First-principles data

crystal & symmetry & functional & atomic volume [A^3/atom] & observed \\
\hline
B2 RuAl & Pm-3m & LDA & 13 & volume 13.39 Å³/atom (diffraction) \\